Calculated properties

compound  symmetry  case  functional  remark  highest optical phonon frequency at Γ [cm-1]  lab value
CuAlCOCl4  P-1  -0.5% uniaxial strain along [100]  PET-OMat-S+D3(BJ) (machine-learned potential)  without LO-TO splitting  2123  -
B3 magnesium selenide  -  -  DFT (r2SCAN)  without LO-TO splitting  274  -
BaCa2MgSi2O8  P-3  -  rigid-ion Morse (force field)  without LO-TO splitting  921  -
Ga2AlN2As  P3m1  -  DFT (r2SCAN)  without LO-TO splitting  711  -
gallium(II) oxide  Imm2  [010] axis strained uniaxially by -1%  DFT (PBEsol)  without LO-TO splitting  619  -
ordered Ge0.3Si0.7  R3m  +1.5% equibiaxial strain in (0001)  MACE-MPA-0 (machine-learned potential)  without LO-TO splitting  409  Ge0.3Si0.7 (alloy, Fd-3m): highest zone-centre phonon = 499 cm⁻¹ (film, Raman)
FrInTe2  P63/mmc  -  DFT (PBEsol)  without LO-TO splitting  157  -
distrontium stannate  Cmce  at 10 GPa  rigid-ion Morse (force field)  doubtful: the result may have an error that comes from the set-up or the analysis; without LO-TO splitting  859  -